Calculated properties

Crystal & Space group & Case & Theory & Result & experiment \\
\hline
InBNSb & P3m1 & - & PET-MAD-S 1.6 (machine-learned potential) & volume per atom 17 Å³/atom & - \\
HfSnSi$_{2}$O$_{8}$ & I$\bar{4}$m2, #119 & - & LDA & computed smallest direct gap 2.495 eV & - \\
InGaTe$_{2}$ & I222, #23 & at p = 1 GPa & LDA & volume per atom 27 Å³/atom & - \\
Ba$_{2}$PdO$_{3}$ & Immm, #71 & (001) biaxial strain, ε = +1.5% & PBEsol & volume per atom 18 Å³/atom & unstrained Ba2PdO3 (Immm): volume = 17.39 Å³/atom (diffraction) \\
copper indium oxide & P4mm, #99 & at p = 4 GPa & PBE & volume per atom 12 Å³/atom & CuInO2 (R-3m) at ambient pressure: volume = 13.60 Å³/atom (diffraction) \\
Zr$_{6}$AlSb & C2/m, #12 & (001) biaxial strain, ε = -2% & PBE & density of electronic states g(E) within roughly 0.2 eV on either side of the Fermi level 1.123 states/eV per atom & - \\
SnSi$_{2}$Ge$_{3}$ & Imm2, #44 & (001) biaxial strain, ε = +2.4% & HSE06 & computed smallest direct gap 1.110 eV & - \\
Cd$_{4}$HgS$_{5}$ & P3m1, #156 & - & Stillinger-Weber (force field) & compression modulus 62 GPa & - \\